Simulation summary

At the B3LYP level, S4TaTl3 (I-43m, no. 217) shows a cell parameter a of 8.017 Å. In experiments on it, a = 7.67 Å (diffraction).
According to LDA, Bi4O3(BO3)2 (P21/c) has a low-frequency dielectric constant of 30.1.
According to SCAN, copper aluminate spinel has a cell parameter a of 8.062 Å. In the lab, it shows a = 8.086 Å (cubic spinel, 298 K).
At the PBEsol level, TlSe-type thallium indium diselenide shows an atomic volume of 27.1 A^3/atom. Experiment gives it a volume of 27.77 Å³/atom (diffraction).
At the MACE-MPA-0 (a learned potential that was trained on PBE), at its own relaxed structure and not DFT's level, potassium peroxide (Cmce, no. 64) shows a ΔHf of -1.00 eV atom⁻¹. Experiment gives it a formation enthalpy of -494.1 kJ/mol (298.15 K).
According to revPBE, δ-molybdenum mononitride (P6_3mc, no. 186) has a ΔHf of -0.25 eV atom⁻¹. As measured, MoN (phase not stated) has a formation enthalpy of -70 kJ/mol.
At the r2SCAN0 level, antifluorite magnesium germanide (Fm-3m, no. 225) shows an atomic volume of 21.3 A^3/atom.
At the LAK level, B6O (R-3m) shows a cell parameter a of 5.392 Å and a cell parameter along the c axis of 12.332 Å. Experimentally, it has a = 5.385, c = 12.32 Å (rhombohedral, alpha-boron related, hexagonal setting, powder X-ray diffraction).
At the r2SCAN level, BrCuSe3 (Pmna, no. 53) shows a G (polycrystalline average) of 10.6 GPa, a polycrystalline elastic modulus E of 27.1 GPa, an isotropic Poisson ratio ν of 0.284, an elastic stiffness c11 of 77.5 GPa, an elastic stiffness c12 of 12.0 GPa and an elastic stiffness c13 of 20.0 GPa.
According to CAM-B3LYP, gallium antimonide (on the r2SCAN+rVV10 structure) has a theoretical band gap Eg of 2.85 eV. When it is measured, the band gap is 0.8 eV (80 K, optical absorption edge).
According to r2SCAN, Li2GeO3 (Cmc21) has a cell parameter a of 9.602 Å, a lattice parameter b of 5.461 Å and a cell parameter along the c axis of 4.862 Å. Measurements on it find a = 9.634, b = 5.481, c = 4.843 Å (diffraction, on the paper's own axes).
According to r2SCAN+rVV10, rhombohedral antimony (R-3m, no. 166) has an atomic volume of 30.7 A^3/atom. Experimentally, Sb (R-3m) has a volume of 29.96 Å³/atom (4 K, diffraction).